Computed values

Calculations on monoclinic In$_7$TiV$_8$O$_{32}$ (indium titanium vanadium oxide) [C2/m] with DFT-HSE06 (remark: the magnetic order is undecided) yield a largest atomic moment of 0.67 μB and a magnetisation of 0.02 T.

With DFT-r2SCAN, we obtain for trigonal Sc$_2$V$_4$O$_9$ (scandium vanadium oxide) [P$\bar{3}$c1] a largest atomic moment of 1.46 μB, a magnetisation of 0.00 T and a lead of parallel spins over the best other order of -18 meV per magnetic atom.

Calculations on tetragonal Ti$_4$FeSb$_2$ (titanium iron antimonide) [I4/mcm] with DFT-PBEsol (remark: the magnetic order is undecided) yield a largest atomic moment of 0.59 μB, a magnetisation of 0.05 T, a size of the spin polarisation at Fermi level of 24 % and a lead of parallel spins over the best other order of 1 meV per magnetic atom.

With DFT-r2SCAN, we obtain for tetragonal Pr$_2$FeRuSi$_2$ (praseodymium iron ruthenium silicide) [P$\bar{4}$m2] (remark: 4f moments left out) a largest atomic moment of 2.19 μB, a magnetisation of 0.00 T, a size of the spin polarisation at Fermi level of 0.00 % and a lead of parallel spins over the best other order of -68 meV per magnetic atom.

Calculations on τ-Al$_2$B$_6$Co$_{21}$ with DFT-r2SCAN yield a largest atomic moment of 2.12 μB, a magnetisation of 1.08 T, a size of the spin polarisation at Fermi level of 56 % and a lead of parallel spins over the best other order of 26 meV per magnetic atom.

Calculations on In3VO6 [R-3] with r2SCAN+U (remark: the magnetic order is undecided) yield a largest atomic moment of 1.57 μB, a magnetisation of 0.19 T and a lead of parallel spins over the best other order of 0.0 meV per magnetic atom.

With r2SCAN0, we obtain for rhombohedral Hf$_7$RuO$_{16}$ (hafnium ruthenium oxide) [R$\bar{3}$m] a largest atomic moment of 1.38 μB and a magnetisation of 0.09 T.

Calculations on rhombohedral dimolybdenum trioxide [R$\bar{3}$c] with r2SCANh yield a largest atomic moment of 0.95 μB and a magnetisation of 0.00 T.

With DFT-r2SCAN, we obtain for rhombohedral intermetallic Fe$_2$Zn$_5$ [R$\bar{3}$m] (remark: the magnetic order is undecided) a largest atomic moment of 2.87 μB, a magnetisation of 0.66 T, a size of the spin polarisation at Fermi level of 45 % and a lead of parallel spins over the best other order of 1 meV per magnetic atom.

With DFT-r2SCAN, we obtain for tetragonal Mn$_5$Ga$_2$Ge (manganese gallium germanide) [I4/mmm] a largest atomic moment of 3.86 μB, a magnetisation of 0.00 T, a size of the spin polarisation at Fermi level of 0.00 % and a lead of parallel spins over the best other order of -76 meV per magnetic atom.

With r2SCAN0, we obtain for Ba16Zr7MoO32 [P4/mmm] (remark: the magnetic order is undecided) a largest atomic moment of 1.07 μB and a magnetisation of 0.03 T.

Calculations on Co2CrGa [Fm-3m] with DFT-r2SCAN yield a largest atomic moment of 1.65 μB, a magnetisation of 0.79 T, a size of the spin polarisation at Fermi level of 66 % and a lead of parallel spins over the best other order of 5 meV per magnetic atom. In experiments on it, the saturation moment per atom is 0.752 μB (at 4.2 or 5 K).

Calculations on Mn2NbS6 [C2/m] with r2SCAN+U+rVV10 (remark: the magnetic order is undecided) yield a largest atomic moment of 3.69 μB, a magnetisation of 0.45 T, a size of the spin polarisation at Fermi level of 69 % and a lead of parallel spins over the best other order of 1 meV per magnetic atom.

Calculations on hexagonal Ta$_2$MoS$_6$ (tantalum molybdenum sulfide) [P6$_3$/m] with r2SCAN+rVV10 yield a largest atomic moment of 0.35 μB, a magnetisation of 0.00 T, a size of the spin polarisation at Fermi level of 0.00 % and a lead of parallel spins over the best other order of -6 meV per magnetic atom.

Calculations on tetragonal Ti$_5$FeSb$_2$ (titanium iron antimonide) [I4/mcm] with DFT-r2SCAN (remark: the magnetic order is undecided) yield a largest atomic moment of 2.29 μB, a magnetisation of 0.21 T, a size of the spin polarisation at Fermi level of 17 % and a lead of parallel spins over the best other order of 2 meV per magnetic atom.

With DFT-r2SCAN, we obtain for GdCo3B2 [P6/mmm] (remark: the magnetic order is undecided) a largest atomic moment of 7.04 μB, a magnetisation of 0.00 T and a size of the spin polarisation at Fermi level of 0.00 %. Measurements on it find a net moment of 1.09 μB/atom (extrapolated to 0 K and infinite field, at 4.2 K, by magnetometry, on a polycrystal).

Calculations on triclinic As$_{12}$Be$_8$CrP$_4$Si$_7$ [P1] with DFT-r2SCAN yield a largest atomic moment of 2.47 μB, a magnetisation of 0.00 T and a lead of parallel spins over the best other order of -19 meV per magnetic atom.

Calculations on tetragonal CeMn2Ge4O12 [No. 125] with DFT-r2SCAN (remark: the magnetic order is undecided) yield a largest atomic moment of 4.05 μB, a magnetisation of 0.49 T, a size of the spin polarisation at Fermi level of 100 % and a lead of parallel spins over the best other order of -1 meV per magnetic atom.

Calculations on Ba2Ir3O9 [I23] with DFT-r2SCAN yield a largest atomic moment of 0.42 μB, a magnetisation of 0.00 T, a size of the spin polarisation at Fermi level of 0.00 % and a lead of parallel spins over the best other order of -9 meV per magnetic atom.

Calculations on ZnMn2S4 [I41/amd] with DFT-HSE06 (remark: the magnetic order is undecided) yield a largest atomic moment of 3.77 μB, a magnetisation of 0.00 T and a lead of parallel spins over the best other order of -50 meV per magnetic atom.

With DFT-r2SCAN, we obtain for triclinic CrLi$_{16}$S$_{32}$Tl$_{15}$Zn$_{16}$ [P1] (remark: the magnetic order is undecided) a largest atomic moment of 3.91 μB, a magnetisation of 0.03 T and a lead of parallel spins over the best other order of 0.0 meV per magnetic atom.

Calculations on tetragonal Ti$_7$V$_{16}$WO$_{32}$ (titanium vanadium tungsten oxide) [I$\bar{4}$2m] with r2SCAN+U yield a largest atomic moment of 2.14 μB, a magnetisation of 0.00 T and a lead of parallel spins over the best other order of -195 meV per magnetic atom.

Calculations on tetragonal Li$_{15}$Mg$_4$Ge (lithium magnesium germanide) [P4/mmm] with r2SCAN+rVV10 (remark: the magnetic order is undecided) yield a largest atomic moment of 0.04 μB, a magnetisation of 0.02 T and a size of the spin polarisation at Fermi level of 9 %.

Calculations on Gd3AuO6 [P-1] with DFT-r2SCAN yield a largest atomic moment of 6.86 μB, a magnetisation of 0.00 T and a lead of parallel spins over the best other order of -4 meV per magnetic atom.